Calculated properties

HSE06 gives cobalt nitride (Co8N) (space group Fm-3m, no. 225) (remark: doubtful: the cells may be in different spin or electronic states, so their differences needn't come from the stated change) a density of states within about 0.2 eV of the Fermi level of 0.355 states/eV per atom, a spin polarisation near the Fermi level of -35.08 % and a largest spin moment on one atom of 2.002 μB.
PBEsol predicts that substitutional Na on the Zr site (NaZr) in ZrMnGa5 intermetallic (space group P4/mmm, no. 123) (1 in every 4 substituted) has a lattice constant a of 4.115 Å, a lattice constant c of 6.691 Å, a mean distance from the doped site to its 12 nearest neighbours of 2.889 Å and a change in volume per atom of 1.388 %.
LDA predicts that a neutral Ba vacancy defect (VBa) in Ba2Bi2O2Te3 (space group C2/m, no. 12) (27-atom cell, μi = μi(pure element)) (remark: doubtful: it includes the strain energy of another functional's geometry) has a defect formation energy of 6.91 eV.
r2SCAN gives cesium nickel hydride (Cs2NiH4) (space group I4/mmm, no. 139) a mean electron mass of 0.56 electron masses.
r²SCAN+rVV10 predicts that the (100) surface of MgNiSi (space group P4/nmm) (5.8 Å film) (remark: doubtful) has a density of states within about 0.2 eV of the Fermi level of 0.460 states/eV per atom.
AM05 predicts that As substituting for Bi in InBi (space group P4/nmm) (1 in 16) (remark: doubtful: it includes the strain energy of another functional's geometry) has a substitution energy of 0.17 eV.
r2SCAN predicts that a (110)-oriented film of Zr5NO2 (thickness ≈ 10 Å, indices referred to the ordered cell, S substituted for the outermost O) has a density of states within about 0.2 eV of the Fermi level of 0.643 states/eV per atom.
LDA gives the (101) face of chromium ruthenium silicide (CrRu5Si4) (space group P4/mmm, no. 123) (thickness t = 8.5 Å) (remark: not the ground state) a net moment of 0.19 μB per atom.
PET-OMat-S (machine-learned potential) gives CdZn3Se2Te2 (space group R3m) a lowest optical phonon at the zone centre (negative if imaginary) of 29.67 cm⁻¹.
LDA gives the (100) surface of UAsS (space group I4/mmm) (7.6 Å film) a computed band gap of 0.00 eV. Experiment gives bulk UAsS (P4/nmm) a band gap of 0 eV (a metal, no gap).
SevenNet-0 (machine-learned potential) predicts that Ca2Pd2Cu (space group Fdd2) has a shear modulus (Hill average) of 17.04 GPa, a Young's modulus (Hill average) of 46.33 GPa, a Poisson's ratio (Hill average) of 0.359, a longitudinal speed of sound in a polycrystal of 3.739 km/s, a transverse speed of sound in a polycrystal of 1.751 km/s and an elastic Debye temperature of 211.7 K.
LDA predicts that VTeI (space group P2_1/m, no. 11) (remark: doubtful: it includes the strain energy of another functional's geometry) has an energy of formation of -0.49 eV per atom.